1. cubic KBH4(110) (F-43m), d_slab = 11.9 Å: DFT-r2SCAN ionization energy 6.75 eV
2. Ti2CN(010) (C2/m), d_slab = 4.5 Å: DFT-PBEsol surface energy per unit area 3.64 J m-2
3. Zr2GeSiO8 (I-4), neutral point defect O_i, 24-atom cell, chemical potentials of the pure elements: DFT (LDA) formation energy E_f 1.75 eV
4. Ca2MgPtPd (Imm2): SevenNet-l3i5 (machine-learned potential) polycrystalline shear modulus in the Voigt-Reuss-Hill approximation 23.33 GPa, VRH Young's modulus 62.55 GPa
5. bcc Mo: DFT-PBE DOS within ~0.2 eV of EF 0.631 states/eV per atom, Fermi velocity averaged over the Fermi surface 7.781 10⁵ m/s
6. Sc3AlN4(010) (C2/m), d_slab = 7.7 Å: BLYP electron affinity (EA) 2.29 eV
7. YScAl4N6 (Cm), point defect C_N (next to 2 Al), 5.56% C-doped: PBEsol0 calculated energy of the lowest unoccupied state relative to the highest occupied state 2.385 eV, cell spin magnetic moment 1 μB, maximum local spin moment 0.342 μB
8. Ga3SeS2 (C2/m), nanosheet, thickness of 2 layers: PBE+D3(BJ) cleavage energy Ecl 0.31 J m-2
9. CoNiSi2 (Pmn2_1), point defect Zn_Ni, 25% Zn-doped: DFT-PBEsol DOS within ~0.4 eV of EF 0.336 states/eV per atom
10. HfTe2 (P-3m1): DFT-r2SCAN DOS within ~0.4 eV of EF 0.224 states/eV per atom
11. AlIn2Se2S, nanosheet: DFT-r2SCAN (remark: doubtful) electron affinity (EA) 3.86 eV
12. LaRu2Si2 (I4/mmm): DFT-PBE a-axis length 4.243 Å, unit cell dimension c 9.998 Å [experiment: a = 4.22, c = 9.951 Å (diffraction)]
13. zinc-blende GaN(110) (F-43m), d_slab = 8.0 Å: DFT-r2SCAN electron affinity (EA) 4.02 eV [experiment: GaN (wurtzite, P63mc): electron affinity 4.1 eV (298 K)]
14. GaAl5SbAs5 (Pm): SevenNet-l3i5 (machine-learned potential) formation enthalpy -0.41 eV/atom
15. Cd2Zn3S3Se2(11-20) (R3m), d_slab = 6.0 Å: revTPSS electron affinity (EA) 3.65 eV
16. CoNiAlAs(010) (Pmc2_1), d_slab = 5.7 Å: DFT (LDA) surface energy per unit area 2.42 J m-2
17. Cr2Si2Te5S, nanosheet: rSCAN (remark: doubtful) electron affinity (EA) 4.72 eV
18. HfZr2SiO8 (I-4), neutral point defect Si_Zr (4-fold site), 24-atom cell, chemical potentials of the pure elements: DFT-PBEsol formation energy E_f 3.07 eV
19. Ca2CuO2Cl2 (I4/mmm), (100) surface, 9.6 Å film: PET-OMat-S (machine-learned potential) surface energy per unit area 0.81 J m-2
20. CeAgCuGe2 (I-4m2): MACE-MPA-0 (machine-learned potential) c44 44.99 GPa
21. Li2TaNbO6 (R3): HSE06@PBE calculated band gap Eg 5.46 eV
22. Ni4AuCuSn2 (R-3m), neutral point defect Au_Ni (next to 1 Au, 3 Cu, 6 Ni and 4 Sn), 32-atom cell, chemical potentials of the pure elements: PET-OMat-S (machine-learned potential) formation energy E_f 0.67 eV
23. Co2FeAl (P4/mmm), point defect Ge_Al, 25% Ge-doped: DFT-PBE DOS within ~0.4 eV of EF 0.491 states/eV per atom, spin polarization P close to the Fermi level -18.95 %, cell spin magnetic moment 20.76 μB, maximum local spin moment 2.845 μB
24. hcp Au(0001) (P6_3/mmc), d_slab = 21.9 Å: revPBE+D3(BJ) (remark: doubtful) surface energy per unit area 1.68 J m-2 [experiment: Au (Fm-3m): mean surface energy 1.4 J/m² (solid-vapor)]